Within r2SCAN+rVV10, a (011)-oriented Ba₂AsS₃I surface [Pnma] is found to have a surface energy of 0.46 J/m². Ni₃Fe₄P₆O₂₄ [P1̄] was studied in r2SCAN+U, where its theoretical band gap equals 2.43 eV. Within RPBE, a (111)-oriented TcCoSb₂O₆ surface [C2/c] (remark: relaxed again to a volume 9% larger than its try's) is found to have an adsorption energy of H2O by RPBE of -0.49 eV. Within r2SCAN, Ga₄Ca₃O₉ [Cmm2] is found to have a magnetic moment of 0.00 μB per atom. Within r2SCAN, W₄NbSi₁₀ [I4/mmm] is found to have a shear modulus of 191 GPa and a Young's modulus of 445 GPa. TaFeMn₂O₆ [R3] was studied in the RPA on the spins' coupling (on r2SCAN+U's orbitals), where its lead of parallel spins by the RPA equals -105 meV per magnetic atom. a (001)-oriented CuZrSiAs surface [P4/nmm] was studied in RPBE, where its adsorption energy of H by RPBE equals -0.40 eV, its adsorption energy of S by RPBE equals -1.49 eV and its adsorption energy of H less that of S by RPBE equals 1.10 eV. Within r2SCAN, TcY₁₁F₃₆ [P1] is found to have a density of 5.31 g/cm³, an energy above competing phases of 53 meV/atom and a cohesive energy of 5.98 eV/atom. Within r2SCAN, half-Heusler BiNiGd is found to have a bulk modulus of 85 GPa. Al₂Nb₃C [P4₁32] was studied in PBEsol, where its bulk modulus equals 201 GPa. SnBeAg₂Te₄ [I4̄2m] was studied in r2SCAN+rVV10, where its volume equals 29.8 Å³ per atom. Within r2SCAN, PdNiGe [P4/nmm] is found to have a bulk modulus of 177 GPa. a (311)-oriented Sc₂N surface [Fd3̄m] was studied in r2SCAN, where its surface energy equals 1.74 J/m². Within r2SCAN+rVV10, MnLiI₄ [P2/m] is found to have a formation energy of -0.82 eV per atom. Within r2SCAN, a (010)-oriented RuGaO₄ surface [Cmmm] is found to have a work function of 7.01 eV. Within r2SCAN, an isolated P impurity in Hf₆C₅N [C2/m] is found to have a heat of solution of P of -0.88 eV, a heat of solution of P at saturation of 1.42 eV and a change of volume by one atom of P of 12.0 Å³. In the lab, Zr (P63/mmc) shows a work function of 4.05 eV (photoelectric measurement). a (213̄1)-oriented omega-zirconium surface [P6/mmm] was studied in r2SCAN, where its work function equals 3.35 eV. a (0001)-oriented AlSc₄N₃ surface [P6₃/mmc] was studied in r2SCAN, where its surface energy equals 1.89 J/m². LaAs₂P₃ [P2₁/m] was studied in HSE06, where its magnetic moment equals 0.00 μB per atom. Within r2SCAN, a (301)-oriented Ni₄Fe₅ surface [I4/mmm] is found to have a work function of 4.90 eV. Within r2SCAN, V₂TiC₂ [Immm] is found to have a formation energy of -0.73 eV per atom. KRbSiS₃ [C2/m] was studied in r2SCAN, where its depth of the self-trapped hole's level equals 1.37 eV and its hole self-trapping energy equals 0.459 eV. GaInTe₃ [Cc] was studied in HSE06, where its theoretical band gap equals 1.41 eV. Within r2SCAN+rVV10, PbLaCuS3 [Pnma] is found to have a shear modulus of 35 GPa and a Young's modulus of 89 GPa. As measured, Li2AuSb (F-43m) has a volume of 16.71 Å³/atom (diffraction). Within LDA, Li2AuSb [F-43m] (compare: elements) is found to have a volume in LDA of 16.62 Å³ per atom and a formation energy in LDA of -0.587 eV per atom. Within r2SCAN, BiSr₃N [Pm3̄m] is found to have a shear modulus of 40 GPa and a Young's modulus of 94 GPa. TaPdBa₄O₈ [Cmmm] was studied in r2SCAN, where its formation energy equals -2.70 eV per atom. Within r2SCAN, Sn₂Ni₂ZrSc [R3m] is found to have a shear modulus of 59 GPa and a Young's modulus of 151 GPa. Within r2SCAN, ReScSi [Pnma] is found to have a density of 9.00 g/cm³, an energy above competing phases of -35 meV/atom, a cohesive energy of 6.11 eV/atom and a states at Fermi level of 0.38 per eV per atom. Within r2SCAN, a (114)-oriented Zn₄Hg₃Mg₈SrS₁₆ surface [I4̄m2] is found to have a surface energy of 0.52 J/m². Within r2SCAN, interstitial Al in Fe5SiB2 [I4/mcm] is found to have a change of the cell's net moment with one Al atom added of -1.71 μB. a (010)-oriented columbite calcium metaniobate surface was studied in r2SCAN+rVV10, where its ionization energy equals 7.65 eV.